r2SCAN run on tetragonal La2CH2 in I-4m2, tetragonal finished: density = 3.680 g/cm³, mean distance to the closest neighbouring atom = 2.411 Å, unit cell dimension a = 4.298 Å, unit-cell parameter c = 14.26 Å, mean distance d_avg of the 5 nearest atoms from the La site = 2.438 Å
PBE run on LiCrRu2 in Fm-3m, -0.5% biaxial strain in the (001) plane finished: V/N = 12.3 Å³ per atom
PET-MAD-S 1.6 (machine-learned potential) run on trigonal Pb2SSe in P3m1, trigonal finished: elastic modulus C11 = 45.51 GPa, elastic modulus C12 = 53.76 GPa, elastic modulus C13 = 9.16 GPa, elastic modulus C33 = 73.40 GPa, elastic modulus C44 = 10.32 GPa
rev-vdW-DF2 run on WHfS2Te2 in P-6m2, +1% biaxial strain in the (0001) plane, other dimensions held finished: density of states N(E) averaged over approximately E_F ± 0.2 eV = 0.464 states/eV per atom
PBEsol run on monoclinic silver carbonate (remark: without LO-TO splitting) finished: highest optical phonon frequency at Γ = 1496 cm⁻¹
PBEsol run on Ge5Si3 in P3m1, -1.2% uniaxial strain along [0001] (remark: doubtful: the gap is so narrow that the bands may be crossed or inverted) finished: calculated minimum direct energy gap = 0.135 eV
PBE run on orthorhombic barium iron niobate in Amm2, orthorhombic, +1.6% (001) biaxial strain, out-of-plane dimension fixed finished: mean distance to the closest neighbouring atom = 2.147 Å, shortest Nb–neighbor distance in the first coordination shell = 1.939 Å, d_max from Nb to its first coordination shell = 2.134 Å
PBEsol run on rock-salt YS in Fm-3m, at 0.5 GPa finished: V/N = 20.2 Å³ per atom; vs experimental value: YS (Fm-3m) at ambient pressure: volume = 20.65 Å³/atom (diffraction)